Within PET-OMat-S (machine-learned potential), beta-carborundum (-0.5% biaxial strain in the (111) plane) is found to have a cell volume per atom of 10.4 Å³/atom. Measurements on unstrained SiC (F-43m) find a volume of 10.35 Å³/atom (diffraction).
Li8VO6 (R-3) was studied in DFT-LDA, where its cell volume per atom equals 7.8 Å³/atom.
niobium oxide trichloride (NbOCl3) (P-42_1m) (+2.4% uniaxial strain along [100]) was studied in HSE06@PBE, where its calculated lowest direct bandgap equals 4.596 eV.
NaFeSn2O6 (C2/c) (+0.8% biaxial strain in the (001) plane) was studied in optB88-vdW (remark: not the ground state), where its calculated band-gap energy equals 0.46 eV.